C12H18Cd2Cl4N6Te2 (P-1, #2) was studied in HSE06+D3, where its computed E_g^dir equals 2.827 eV. Within HISS+SOC, Sc2SeTe2 (R-3m, #166) is found to have a computed band gap of 0.87 eV. Within rVV10, C6H4ClN3 (P-1, #2) (remark: doubtful) is found to have an average electron effective mass of 3.71 mₑ. Pb3Nb2TiO9 (P-3m1, #164) was studied in HSE06 hybrid DFT, where its V/N equals 12.9 Å³ per atom. Within DFT (PBEsol), Pb3CdSeTe3 (Cm, #8) (+3% biaxial strain in the (001) plane) (remark: doubtful) is found to have an average electron effective mass of 0.17 mₑ. Lu2BiO2 (I4/mmm, #139) was studied in r2SCAN meta-GGA, where its V/N equals 19.1 Å³ per atom. Within PET-OMat-S+D3(BJ) (machine-learned potential), elpasolite Cs2KGaF6 (+2% uniaxial strain along [001]) is found to have a V/N of 18.8 Å³ per atom. MnFeCoNi (R3m, #160) (+3% biaxial strain in the (0001) plane) was studied in DFT (PBEsol), where its V/N equals 10.8 Å³ per atom. Within PET-OMat-S (machine-learned potential), Mn2NiSn3 (Cmmm, #65) is found to have a ΔH_f of -0.07 eV/atom. Within DFT (PBEsol), Ag2SnSiTe4 (P1) (+1.5% uniaxial strain along [010]) is found to have a maximum first-shell Te–neighbour separation r_max of 3.221 Å and an average transverse strain of -0.497 %. Within SG4, Pb3Nb2O8 (R-3m, #166) is found to have a harmonic mean of the directional hole effective masses of 0.879 mₑ. Nb3Co2Rh (Cm, #8) (at 3 GPa) was studied in r2SCAN meta-GGA, where its V/N equals 14.3 Å³ per atom. RbMgCrF6 (P312, #149) was studied in rMGGAC, where its magnetic moment per atom equals 0.33 μB per atom. SrGaTaO5 (C2/c) was studied in vdW-DF-cx, where its harmonic mean of the directional hole effective masses equals 2.422 mₑ. MgY2 (I4/mmm, #139) (+2.25% biaxial strain in the (100) plane) was studied in MEAM (force field), where its V/N equals 29.5 Å³ per atom. YFe2Al2 (I4/mmm, #139) (spins alternating (110) planes) was studied in r2SCAN-L, where its magnetic moment per atom equals 0.00 μB per atom. As measured, C6H14N4O6 (P21/c) has a = 5.108, b = 10.539, c = 10.223 Å (200 K, X-ray diffraction, on the paper's own axes). Within HSE06+D3, C6H14N4O6 (P2_1/c, #14) (+4.5% biaxial strain in the (100) plane) is found to have an a of 4.735 Å, a cell parameter along the b axis of 10.87 Å, a c lattice constant of 10.63 Å, a mass per unit volume of 1.484 g/cm^3, a mean nearest-neighbour distance of 1.101 Å and a shortest C nearest-neighbour distance of 1.087 Å. Heusler FeCo2Ge (Fm-3m, #225) (-3% biaxial strain in the (110) plane) was studied in SevenNet-l3i5 (machine-learned potential), where its strain energy E_s equals 16.11 meV/atom and its mean biaxial stress (tension positive) equals -8.049 GPa. CaYB2O6 (R-3, #148) was studied in rSCAN (remark: doubtful: it includes the strain energy of another functional's geometry), where its ΔH_f equals -2.99 eV/atom. Fe3PdPtNi7 (Pmmm) was studied in EAM (force field), where its lowest Γ-point phonon frequency excluding acoustic modes (imaginary reported as negative) equals 84.01 cm-1. Within DFT (PBEsol), Fe7Co5PtNi (P4mm, #99) is found to have a density of states N(E) averaged over approximately E_F ± 0.4 eV of 0.952 states/eV per atom, a spin polarisation in the vicinity of the Fermi level of -61.73 % and a max. atomic spin moment m_s of 2.779 Bohr magnetons. Within rVV10, C18H12N2S2 (P-1, #2) (at 2 GPa) is found to have a V/N of 9.5 Å³ per atom. Within DFT (PBEsol), BeCd4Se5 (I-4, #82) is found to have a ΔH_f of -0.60 eV/atom. In the lab, C6H4N2O4 (P21/c) shows a volume of 10.42 Å³/atom (diffraction). Within r2SCAN+D4, C6H4N2O4 (P2_1/c, #14) is found to have a V/N of 10.2 Å³ per atom. As measured, PdTe (P63/mmc) has a volume of 21.17 Å³/atom (diffraction). Within DFT-LDA, kotulskite (PdTe) (P63/mmc) is found to have a V/N of 20.4 Å³ per atom. Within MS2, ordered ZnS0.5Se0.5 (Cm, #8) (-1% uniaxial strain along [100]) is found to have a harmonic mean of the directional hole effective masses of 0.384 mₑ. Within optB86b-vdW, Sr2Pt3AuGa4 (P-4m2, #115) is found to have a density of states N(E) averaged over approximately E_F ± 0.2 eV of 0.494 states/eV per atom. Within EAM (force field), W3Mo3Ni2 (P4mm) is found to have a C44 of 71.91 GPa and a ν_H of 0.364. Within r2SCAN meta-GGA, PbHf2ZrO7 (P2_1/m, #11) is found to have a harmonic mean of the directional hole effective masses of 2.183 mₑ. As measured, Li2SiO3 (Cmc21) has a = 9.36, b = 5.395, c = 4.675 Å (diffraction, on the paper's own axes) and a density of 2.52 g/cm³. Within DFT (PBEsol), Li2SiO3 (dilithium metasilicate) (Cmc2_1, #36) is found to have an a of 9.391 Å, a cell parameter along the b axis of 5.382 Å, a c lattice constant of 4.666 Å, a mass per unit volume of 2.534 g/cm^3, a mean nearest-neighbour distance of 1.726 Å and a shortest O nearest-neighbour distance of 1.605 Å. Experiment gives PbSe0.5Te0.5 (alloy, Fm-3m) a band gap of 0.3 eV (300 K, optical gap). Within GW (G0W0@PBEsol), Pb2SeTe (Pmn21) is found to have a computed E_g^dir of 0.857 eV. Within SevenNet-0 (machine-learned potential), RuAg2O2F4 (C2/m, #12) is found to have a ΔH_f of -1.13 eV/atom.